Crystal, Symmetry, Case, measured, Theory, Remark, Result
KScSe2, P-3m1, "(11-20)-oriented surface, thickness t = 13.7 Å", -, N12-SX, doubtful: it includes the strain energy of another functional's geometry, surface energy 0.50 J/m²
WTi3C4, I4/mmm, "V substituting for W, 1 in 4", -, r²SCAN, -, substitution energy -0.59 eV
CaMgGe, Pnma, "(100)-oriented surface, thickness t = 14.8 Å", -, r2SCAN+rVV10, -, computed band gap 0.30 eV
Fe2CoNiPt2, Amm2, -, -, GAM, -, density of states within about 0.4 eV of the Fermi level 0.684 states/eV per atom; spin polarisation near the Fermi level -59.57 %; largest spin moment on one atom 3.166 μB
Y2CoZn, Fm-3m, "(110)-oriented surface, thickness t = 7.2 Å", -, r²SCAN, -, work function 3.32 eV
Zr3GeN2, P63/mmc, "neutral Ge vacancy, supercell of 36 atoms", -, r²SCAN, -, density of states within about 0.4 eV of the Fermi level 0.376 states/eV per atom
Cr8Co, I4/mmm, "(110) surface, 11.9 Å film", -, GGA-PBEsol, doubtful, net magnetic moment 0.28 μB per atom
Ta5Nb2MoC8, C2/m, -, -, mBEEF, -, density of states within about 0.4 eV of the Fermi level 0.325 states/eV per atom
Ca2Pt4ZnSi3, P-4m2, -, -, r2SCAN+SOC, -, density of states within about 0.4 eV of the Fermi level 0.486 states/eV per atom
SrSnTeO6, P312, -, -, MACE-MPA-0+D3(BJ) (machine-learned potential), -, lowest optical phonon at the zone centre (negative if imaginary) 122.6 cm⁻¹
Zr3MoC2N2, Cm, -, -, r²SCAN, -, shortest distance between two atoms 2.149 Å
Nb2VO6, P42/mnm, "neutral Nb vacancy, 36-atom cell", -, HSE, not the ground state, density of states within about 0.4 eV of the Fermi level 0.015 states/eV per atom; net spin moment of the cell 7 μB; largest spin moment on one atom 1.645 μB
B-type Sc2O3, C2/m, "Ti substituting for Sc (site 2 of 3), 1 in 18", "undoped Sc2O3 (bixbyite, Ia-3): band gap = 6.3 eV", r²SCAN, -, computed widest gap near the Fermi level 3.072 eV; computed gap between filled and empty levels 0.564 eV
Fr2Pd3Te4, Fmmm, "Sr substituting for Fr, 1 in 8", -, GGA-PBEsol, -, substitution energy 0.05 eV
MnAl, Pm-3m, "(110) surface, 18.5 Å film", -, PBEsol+DMFT, -, largest lasting moment of a d shell in the paramagnet 3.496 μB; largest instantaneous moment of a d shell 3.633 μB
Sr2Ga2Ge, C2/m, "(010)-oriented surface, thickness t = 8.4 Å", -, HISS, -, density of states within about 0.2 eV of the Fermi level 0.433 states/eV per atom
LaScAgGa, F-43m, "(110)-oriented surface, thickness t = 10.1 Å", -, HISS, -, density of states within about 0.2 eV of the Fermi level 0.539 states/eV per atom
YPdZn, P31m, "Ga substituting for Zn, 1 in 9", -, vdW-DF-cx, -, density of states within about 0.4 eV of the Fermi level 0.650 states/eV per atom
ordered MgSe0.8Te0.2, I-4m2, "(100)-oriented surface, thickness t = 6.4 Å", -, HSE, -, ionization potential 5.91 eV
Hf4ZnGaN2, P-6m2, "neutral Ga vacancy, 32-atom cell", -, GGA-PBEsol, -, density of states within about 0.4 eV of the Fermi level 0.425 states/eV per atom
Y4RuIr, C2/c, "Au atom occupying an Ir lattice site, 1 out of 4", -, HSE, -, density of states within about 0.4 eV of the Fermi level 0.681 states/eV per atom
LuCuO2, R-3m, "(11-20)-oriented surface, thickness t = 6.8 Å", -, r²SCAN, -, electron affinity 1.97 eV
KCeSe4, P4/nbm, "(100)-oriented surface, thickness t = 6.3 Å", -, PET-OMat-S (machine-learned potential), -, surface energy 0.41 J/m²
Zr2O, P42/mnm, "(001)-oriented surface, thickness t = 9.8 Å", -, HSE12s, -, density of states within about 0.2 eV of the Fermi level 0.573 states/eV per atom
LaFeSn3, I4mm, "(100) surface, 4.7 Å film", -, HSE, -, density of states within about 0.2 eV of the Fermi level 0.205 states/eV per atom; spin polarisation near the Fermi level -11.84 %; largest spin moment on one atom 3.009 μB
SiGe3N4O2, P1, "neutral N vacancy (site 4 of 4), 30-atom cell", -, r²SCAN, -, mean outward shift of the defect site's first shell of neighbours -0.080 Å; largest shift of a host atom 0.337 Å
L-Mg2NF, -, -, "a = 4.186, c = 10.042 Å (diffraction), density = 3.07 g/cm³ (tetragonal, X-ray density, powder X-ray diffraction)", r²SCAN, -, lattice constant a 4.161 Å; lattice constant c 10.04 Å; density 3.118 g/cm³; mean distance to the nearest neighbour 2.114 Å; shortest distance between two atoms 2.114 Å
Hf2CSb, R-3m, -, -, rev-vdW-DF2, -, density of states within about 0.2 eV of the Fermi level 0.503 states/eV per atom; mean Fermi velocity 5.173 10⁵ m/s
BaSbAs2, C2/m, "Bi atom occupying a Sb lattice site, 1 out of 8", -, HSEsol, -, density of states within about 0.4 eV of the Fermi level 0.062 states/eV per atom
NiFe2Se4, C2/m, "(110)-oriented surface, thickness t = 9.9 Å", -, r2SCAN+rVV10, doubtful: it includes the strain energy of another functional's geometry, surface energy 0.52 J/m²
ordered Tl2S0.5Se0.5, C2/m, -, -, PET-OMat-S (machine-learned potential), -, volume 34.7 Å³ per atom
Ta6W5Al, C2/m, "Zr substituting for W (site 3 of 3), 1 in 10", -, HISS, -, density of states within about 0.4 eV of the Fermi level 0.575 states/eV per atom